| Crystal | Space group | System | lab value | Functional | Remark | Result |
|---|---|---|---|---|---|---|
| SrIBr | P4/nmm | - | - | DFT (PBE) | - | mean atomic volume 39.1 Å³ per atom |
| rhombohedral Bi | R-3m | - | - | DFT (PBEsol) | - | mean density of states in a window of roughly ±0.4 eV centred on EF 0.229 states/eV per atom |
| PbZrO3 | Amm2 | - | a = 4.134, b = 5.89, c = 5.897 Å (diffraction, on the paper's own axes); PbZrO3 (Pbam): density = 8.3 g/cm³ | DFT (PBE) | - | unit cell dimension a 4.153 Å; unit-cell parameter b 5.914 Å; unit-cell edge length c 6.067 Å; volumetric mass density 7.720 g/cm³; mean nearest-neighbour (NN) spacing 2.104 Å |
| Zr2WSiO8 | R3m | +2.25% uniaxial strain along [0001], other dimensions held | - | DFT (PBEsol) | doubtful: the average over energy may be far from the value at the Fermi level itself, and can even change the other way | mean density of states in a window of roughly ±0.4 eV centred on EF 0.345 states/eV per atom |
| Gd2AuSn4 | P-4m2 | on the lattice of Gd2AuBi4 | - | PW91 | - | magnetic moment 2.03 μ_B/atom |
| Ca2ZrTiO6 | I4/m | - | - | PBEsol0 | - | computed direct gap Eg,dir 5.139 eV |
| Ca2TiPbO6 | Fm-3m | - | - | LAK | - | mean atomic volume 13.4 Å³ per atom |
| MgEuPb | Pnma | - | - | PBE+U | - | computed k-mesh bandgap (can be wider than the actual bandgap, values under 0.1 eV given as 0) 0.00 eV |
| Sn4S7Se | P3m1 | -1.2% biaxial strain in the (0001) plane | - | DFT-LDA | doubtful: it includes the strain energy of another functional's geometry | E(ε) − E(0) -2.592 meV atom⁻¹ |
| SnSi2O6 | C222 | +3% biaxial strain in the (100) plane | - | PW91 | - | effective mass of electrons 0.66 m_e |
| BaCu2PBr | I4mm | +3% biaxial strain in the (001) plane | - | PBE+D4 | - | computed energy band gap 0.36 eV |
| GaIn5N6 | P-6m2 | - | - | PET-OMat-S (machine-learned potential) | - | K0 127 GPa |
| MnCoNi2 | Pmmm | -0.8% biaxial strain in the (001) plane | - | PW91 | not the ground state | mean density of states in a window of roughly ±0.2 eV centred on EF 1.192 states/eV per atom; average Fermi velocity 2.168 10⁵ m/s; spin polarization P close to the Fermi level 7.35 %; largest local spin magnetic moment μ_spin 2.583 Bohr magnetons |
| Sn2SbI | P3m1 | - | - | DFT (PBEsol) | - | lowest Γ-point phonon frequency excluding acoustic modes (imaginary reported as negative) 54.59 cm^-1 |
| w-BN | - | +1.2% uniaxial strain along [1-100] | unstrained BN (hexagonal, P63/mmc): band gap = 6.0 eV (direct) | HSE06@PBE | - | computed energy band gap 6.60 eV |
| Na2TaNbO6 | R3 | - | - | MS2 | - | computed direct gap Eg,dir 2.881 eV |